Calculated properties

We ran SCAN on Sn2ZrGeS4Se4 (#5) and found that its calculated Eg is 1.68 eV. When ZrTaGe2Si2 (#5) is calculated with PBEsol, the average Ta-site bond length (14 nearest neighbors) is 2.947 Å. We ran SevenNet-l3i5 (machine-learned potential) on Co2SiO4 (#227) and found that its atomic volume is 9.9 Å³ per atom. In experiments on Co2SiO4 (Pnma), the volume is 10.62 Å³/atom (diffraction). When TaAsCl (#187) (ordered P-6m2 structure with 0% unlike-atom pairs) is calculated with LDA, the D(E) averaged from about 0.4 eV below to about 0.4 eV above EF is 0.499 states/eV per atom. We ran PBEsol on MgSnZnO3 (#8) (at 8 GPa) and found that its atomic volume is 12.9 Å³ per atom. We ran PBEsol on ZrAs2 (#62) (lattice fixed to that of ZrP2) and found that its D(E) averaged from about 0.4 eV below to about 0.4 eV above EF is 0.201 states/eV per atom. When cubic CaRuO3 is calculated with PBE+rVV10L, the calculated Eg is 0.00 eV. When CaRuO3 (Pnma) is measured, the band gap is 0 eV (a metal, no gap). When SrPd (#63) is calculated with PET-MAD-S 1.6 (machine-learned potential), the atomic volume is 27.2 Å³ per atom. When beta-Si3N4 (+3% [11-20]/[1-100] shear strain) is calculated with GFN1-xTB (tight binding), the electron band mass is 1.28 m₀. Experimentally, Si3N4 (amorphous) has an electron mass of 0.5 m_e (film, approximate value). When a 2D form of AlBP2 is calculated with r2SCAN, the CBM depth below vacuum is 3.52 eV. We ran PBE on Ca3AsSb (Pmm2) and found that its calculated Eg is 0.75 eV. We ran PBEsol on YScGaN3 (#8) and found that its E_f is -1.29 eV per atom. We ran PBE on GeHfO4 (#65) and found that its mh* (harmonic average over directions) is 1.718 m₀, its polycrystalline shear modulus in the Voigt-Reuss-Hill approximation is 110.2 GPa, its E_Hill is 281.0 GPa, its ν (Hill average) is 0.274 and its longitudinal sound velocity vl (polycrystalline) is 6.767 km s⁻¹. When MgSnO3 (R32) is calculated with PBEsol, the unit cell dimension a is 5.256 Å, the c is 14.19 Å, the mass density is 5.607 g/cm3, the avg. NN distance rNN is 2.046 Å, the shortest O nearest-neighbour distance is 2.039 Å and the maximum distance from O to its first-shell neighbors is 2.200 Å. We ran PBEsol on Li8SiO6 (#185) and found that its unit cell dimension a is 5.399 Å, its c is 10.62 Å, its mass density is 2.226 g/cm3 and its avg. NN distance rNN is 1.841 Å. In experiments on Li8SiO6 (P63cm), a = 5.424, c = 10.626 Å (diffraction). When RuSb4 (P21/c) is calculated with PET-MAD-S 1.6 (machine-learned potential), the polycrystalline shear modulus in the Voigt-Reuss-Hill approximation is 46.00 GPa, the E_Hill is 117.2 GPa, the ν (Hill average) is 0.274, the longitudinal sound velocity vl (polycrystalline) is 4.373 km s⁻¹, the transverse elastic wave velocity in the polycrystal is 2.439 km s⁻¹ and the Debye temperature (elastic) is 275.6 K. We ran PBE on ordered Ga0.5In0.5P0.5Sb0.5 (#25) (under biaxial strain of +2% in the (001) plane) and found that its min. optical phonon freq. at Γ (imag. as negative) is 57.12 cm^-1. When Ni (Fm-3m) is calculated with PBEsol, the elastic constant C12 is 185.2 GPa, the elastic constant C44 is 151.8 GPa, the largest local spin magnetic moment μ_spin is 0.659 μ_B, the ν (Hill average) is 0.294, the longitudinal sound velocity vl (polycrystalline) is 6.348 km s⁻¹ and the transverse elastic wave velocity in the polycrystal is 3.430 km s⁻¹. Experimentally, it has a C12 of 150 GPa (10 MHz pulse-echo), a C44 of 125 GPa (single crystal, 300 K), an ordered moment of 0.6 μB (fcc, for Ni, 0 K, neutron diffraction), a Poisson's ratio of 0.31 (fcc), a longitudinal speed of sound of 5850 m/s and a transverse speed of sound of 3 km/s (isotropic). When PbSiCl6 (#149) is calculated with PBE+D3(BJ) (remark: doubtful), the mh* (harmonic average over directions) is 2.795 m₀. We ran LDA on Zn8S5Se3 (P3m1) and found that its calculated Eg is 1.25 eV. We ran TPSS on L12 NbRu3 (#221) and found that its atomic volume is 14.6 Å³ per atom. We ran rev-vdW-DF2 on ordered CaGa0.5In0.5 (#38) and found that its D(E) averaged from about 0.2 eV below to about 0.2 eV above EF is 0.474 states/eV per atom and its avg. Fermi velocity vF is 5.643 10⁵ m/s. When PtPd2NiSi4 (Pm) is calculated with PBE, the shortest Si nearest-neighbour distance is 2.359 Å and the maximum distance from Si to its first-shell neighbors is 2.894 Å. When Hf2ZrNbO8 (#25) (under uniaxial strain of +2.4% in the [001] direction) is calculated with PBEsol (remark: doubtful), the D(E) averaged from about 0.4 eV below to about 0.4 eV above EF is 0.261 states/eV per atom. When TaMoSe4 (#59) (under biaxial strain of -1.5% in the (010) plane) is calculated with PBE+D3(BJ), the unit cell dimension a is 3.302 Å, the b is 12.65 Å, the c is 5.733 Å, the mass density is 8.222 g/cm3, the avg. NN distance rNN is 2.544 Å and the shortest Mo nearest-neighbour distance is 2.537 Å. We ran PET-OMAD-S (machine-learned potential) on Cu and found that its longitudinal sound velocity vl (polycrystalline) is 4.869 km s⁻¹, its transverse elastic wave velocity in the polycrystal is 2.354 km s⁻¹ and its Debye temperature (elastic) is 350.8 K. Experiment gives it a longitudinal speed of sound of 5.01 km/s (approximate), a transverse speed of sound of 2325 m/s, or 2.325 km/s (fcc) and a Debye temperature of 315 K (3-layer polytype, calorimetric, fitted where Cm = half of 3R). We ran SevenNet-l3i5 (machine-learned potential) on W2GeSi3 (Pm) and found that its E_f is -0.25 eV per atom. We ran PBE on HfSiC2 (#156) (remark: doubtful) and found that its mh* (harmonic average over directions) is 1.380 m₀. When NbSiC2 (#156) (under biaxial strain of +1.2% in the (11-20) plane) is calculated with PET-OMat-S (machine-learned potential), the atomic volume is 12.6 Å³ per atom. When a sheet of LaTe3 is calculated with PBE (remark: doubtful), the D(E) averaged from about 0.2 eV below to about 0.2 eV above EF is 0.236 states/eV per atom. When MoSSe (#187) (+6.75% [1-100]/[0001] shear strain) is calculated with rev-vdW-DF2, the avg. NN distance rNN is 2.473 Å, the shortest Se nearest-neighbour distance is 2.523 Å and the maximum distance from Se to its first-shell neighbors is 2.528 Å. When RuPtGeSi (#4) (under biaxial strain of -0.75% in the (010) plane) is calculated with MACE-MPA-0+D3(BJ) (machine-learned potential), the atomic volume is 13.8 Å³ per atom.